DFT results

* (100)-oriented Ir3MoTi4 surface (I4/mmm, tetragonal), 4.4 Å film: DFT-r2SCAN density of states within about 0.2 eV of the Fermi level 0.686 states/eV per atom
* MgHgS2 (R-3m), neutral Mg vacancy, 28-atom cell, from the pure elements: r2SCAN+rVV10 (remark: doubtful: it includes the strain energy of another functional's geometry) defect formation energy 6.32 eV
* CaSnO3 (R-3), Pd substituting for Ca, 1 in 6: HISS computed widest gap near the Fermi level 4.317 eV, computed gap between filled and empty levels 4.317 eV, net spin moment of the cell 2 μB, largest spin moment on one atom 1.507 μB [measured: undoped CaSnO3 (R-3): band gap 4.4 eV (powder, optical absorption)]
* ZnSn3O4 (Amm2, orthorhombic), free-standing 2D crystal, 3 layers: optB86b-vdW+U (remark: doubtful) ionization potential 4.12 eV